(20-1) Hg2BeF6 surface [C2/c] | r2SCAN+rVV10 | semilocal ionisation energy: 8.76 eV | semilocal electron affinity: 6.54 eV
LaScO3 [R3c] | r²SCAN | energy of formation: -3.8 eV/atom
Mg2Rh2PdSn4 [I-4m2] | r²SCAN | energy of formation: -0.5 eV/atom
BP containing 10^18.2 Be atoms/cm³, grown at 1100 °C and anion richness 1 (0 = anion-poor, 1 = anion-rich) | VASP (PBEsol) | log10 of the holes per cm³: 18.00 | log10 of the compensating charge per cm³: 15.31 | supersaturation: -0.176 eV
PdP2Br2 [P2_1/c] | r²SCAN | calculated least direct gap: 1.84 eV
AcPtSi [P4/nmm] | r2SCAN+rVV10 | density: 10.59 g/cm³ | energy above competing phases: 304 meV/atom | cohesive energy: 5.79 eV/atom | states at Fermi level: 0.68 per eV per atom
K3W2Co4As6 [Immm] | r²SCAN | volume: 21 Å³/atom
PbSO4 [I4_1/a] | PBEsol | net moment: 0.0 μB/atom
K2Hg(SeO3)2 [R-3m] | r²SCAN | energy of formation: -1.2 eV/atom
BeAu2I4 [I41/a] | r2SCAN+rVV10 | density: 6.20 g/cm³ | energy above competing phases: 45 meV/atom | cohesive energy: 2.73 eV/atom
CsLaSe2 [R-3m] | DD-RSH-CAM with spin-orbit coupling | calculated band gap: 3.3 eV
LiOH [P4_2] | r²SCAN | volume: 8 Å³/atom; vs measured: LiOH (P4/nmm): volume = 9.08 Å³/atom (diffraction)
(110) LaPd2In surface [Fm-3m] | PBE | surface energy: 0.6 J/m2
CuZn2AlTe4 [Pnma], Sb on Te's site | the study of a defect (r2SCAN+rVV10, against HSE06's band edges, with one trapped carrier's self-interaction removed) | defect's formation energy in mid-gap, under the growth that favours it: 0.47 eV | peak energy of the acceptor's emission: 1.69 eV
La3Mg3Ni2Ag [P-62m] | r²SCAN | net moment: 0.0 μB/atom
NbRuBi [I4mm] | r2SCAN+rVV10 | density: 10.40 g/cm³ | energy above competing phases: 106 meV/atom | cohesive energy: 5.43 eV/atom | states at Fermi level: 0.82 per eV per atom